Compound & Symmetry & System & Method & Remark & Result & experiment \\
\hline
RbScTe$_{2}$ & No. 194 & - & hybrid DFT (HSE06) & - & ΔE$_{f}$ -1.44 eV/atom & - \\
BaOs2O6 & P-31m & - & hybrid DFT (HSE06) & - & computed band-gap energy 0.00 eV & - \\
InSbO$_{3}$ & No. 160 & at a pressure of 6 GPa & hybrid DFT (HSE06) & - & computed lowest direct band-gap energy E$_{dir}$ 4.832 eV & - \\
Zr$_{4}$PbGe & No. 74 & - & PET-OMat-S (machine-learned potential) & without LO-TO splitting & highest optical phonon frequency at Γ 243 cm^-1 & - \\
Ti$_{3}$ZrC$_{2}$As$_{2}$ & No. 156 & same cell size and shape as Ti$_{3}$TaC$_{2}$As$_{2}$ & TM & - & mean density of states in a window of roughly ±0.2 eV centred on E$_{F}$ 0.631 states/eV per atom & - \\
MnCd$_{3}$O$_{4}$ & No. 47 & - & hybrid DFT (HSE06) & - & volume 12.5 A^3/atom & - \\
RhPdZnAl & P4mm & +1.5% uniaxial strain along [110] & SOGGA & - & volume 13.4 A^3/atom & - \\
LaIrGe$_{2}$Sn & No. 107 & - & DFT (PBEsol) & - & stiffness matrix element C33 162.7 GPa; stiffness matrix element C44 30.32 GPa; polycrystalline Poisson's ratio ν (Hill average) 0.337; v$_{L}$ (polycrystal) 4.148 km/s; v$_{t}$ (polycrystal) 2.058 km/s; θ$_{D}$ from the mean sound velocity 248.1 K & - \\
Nb$_{2}$Se$_{3}$Te & No. 187 & - & r²SCAN+rVV10 & - & frequency of the lowest Γ-point optical mode (negative values denote imaginary frequencies) 12.70 cm^-1 & - \\
B-Ta$_{2}$O$_{5}$ & - & -1% biaxial strain parallel to (001) & DFT (r2SCAN) & - & cell parameter a 12.69 Å; b 4.818 Å; lattice constant c 5.577 Å; crystal density 8.861 g/cm^3; mean nearest-neighbour distance 1.885 Å; shortest O–neighbor distance in the first coordination shell 1.834 Å & Ta2O5 (C2/c): a = 12.785, b = 4.854, c = 5.528 Å (X-ray powder diffraction, on the paper's own axes); unstrained Ta2O5 (rhombic): density 8.2 g/cm³ \\
GaGeTe & C2/m & - & PBE0-1/3 & - & computed band-gap energy 1.74 eV & - \\
Co$_{2}$NiGe$_{2}$ & No. 160 & uniaxially strained by -1.6% along [11-20] & SevenNet-l3i5 (machine-learned potential) & - & ΔE vs. the undeformed cell 0.644 meV atom⁻¹; longitudinal stress in uniaxial tension (+) or compression (−) -1.047 GPa & - \\
TiTa$_{3}$C$_{2}$P$_{2}$ & No. 156 & - & MACE-MPA-0 (machine-learned potential) & - & frequency of the lowest Γ-point optical mode (negative values denote imaginary frequencies) 77.91 cm^-1 & - \\
Dy$_{4}$Ni$_{4}$BiSb$_{3}$ & No. 215 & - & DFT (r2SCAN) & - & net spin moment 1.64 Bohr magnetons per atom & - \\
TiZnIn$_{2}$ & No. 123 & - & PET-OMat-S (machine-learned potential) & - & B$_{0}$ 79 GPa & - \\
YRhAuCd & Pmmm & - & DFT (PBEsol) & - & mean density of states in a window of roughly ±0.2 eV centred on E$_{F}$ 0.604 states/eV per atom; mean Fermi velocity ⟨v$_{F}$⟩ 4.912 10⁵ m/s; VRH shear modulus G 23.81 GPa; isotropic Young's modulus in the Voigt–Reuss–Hill (VRH) scheme 66.95 GPa; directionally averaged bare plasma frequency 5.519 eV; product of resistivity and electron mean free path, averaged over directions 10.20 10⁻¹⁶ Ω m² & - \\
Sc4Au6CuPd & I4mm & - & DFT (r2SCAN) & - & frequency of the lowest Γ-point optical mode (negative values denote imaginary frequencies) 46.79 cm^-1 & - \\
PtN$_{2}$O$_{2}$ & No. 166 & +4.5% biaxial strain parallel to (0001) & rev-vdW-DF2 & - & ΔE vs. the undeformed cell 37.05 meV atom⁻¹; direction-averaged in-plane stress σ$_{ip}$ (positive for tension) 9.361 GPa & - \\
Fe$_{2}$CoGe & No. 123 & (100) in-plane biaxial strain of +1%, no out-of-plane cell relaxation & r²SCAN+rVV10 & - & net spin moment 1.83 Bohr magnetons per atom & unstrained Fe2CoGe (F-43m): saturation moment per atom 1.35 μB (polycrystal, 5 K, SQUID magnetometry at 5 T) \\
Ti2Co2Cu & Immm & on the lattice of Ti2Co2Al & DFT (r2SCAN) & - & frequency of the lowest Γ-point optical mode (negative values denote imaginary frequencies) 97.93 cm^-1 & - \\
Li2AcAlSe3S & Cm & - & PET-OMat-S+D3(BJ) (machine-learned potential) & - & frequency of the lowest Γ-point optical mode (negative values denote imaginary frequencies) 74.37 cm^-1 & - \\
Pt$_{10}$InSn & No. 12 & - & optB88-vdW & doubtful: it includes the strain energy of another functional's geometry & mixing enthalpy with respect to C2/m Pt$_{5}$In and C2/m Pt$_{5}$Sn -2.768 meV atom⁻¹ & - \\
Pt$_{2}$RhAl & No. 123 & - & PET-OMat-S (machine-learned potential) & - & ΔE$_{f}$ -0.63 eV/atom & - \\
HgBe$_{4}$S$_{5}$ & No. 119 & uniaxially strained by -2% along [110] & vdW-DF-cx & - & computed band-gap energy 1.96 eV & - \\
AgCNS & No. 58 & -1.5% biaxial strain parallel to (001) & DFT-LDA & - & volume 18.2 A^3/atom & unstrained AgCNS (Pnnm): volume 20.16 Å³/atom (diffraction) \\
MgPb$_{3}$Sn$_{2}$S$_{6}$ & No. 12 & at a pressure of 4 GPa & EV93 & - & computed lowest direct band-gap energy E$_{dir}$ 0.232 eV & - \\
beta-V2O5 & P21/m & -1.2% biaxial strain in the (001) plane & r²SCAN+D3(BJ) & - & ΔE vs. the undeformed cell 2.811 meV atom⁻¹; direction-averaged in-plane stress σ$_{ip}$ (positive for tension) -3.372 GPa & - \\
ZnSiAs2 & R3m & at 6 GPa & DFT (r2SCAN) & - & mean density of states in a window of roughly ±0.2 eV centred on E$_{F}$ 0.100 states/eV per atom & - \\
Ta$_{2}$Ru$_{2}$PtCo$_{3}$ & No. 12 & - & DFT (r2SCAN) & - & average nearest-neighbor distance at the 12-coordinate Pt site 2.667 Å & - \\
Ba$_{2}$MgS$_{3}$ & No. 71 & - & DFT (PBEsol) & - & frequency of the lowest Γ-point optical mode (negative values denote imaginary frequencies) -147.8 cm^-1; orientationally averaged electronic relative permittivity ε$_{r}$,∞ 5.471; directionally averaged long-wavelength refractive index 2.339 & - \\
Cs$_{2}$MgH$_{4}$ & No. 139 & uniaxially strained by -0.8% along [100] & DD-RSH-CAM & - & computed band-gap energy 5.16 eV & - \\
CsYS$_{2}$ & No. 194 & - & AM05 & - & computed band-gap energy 2.15 eV & - \\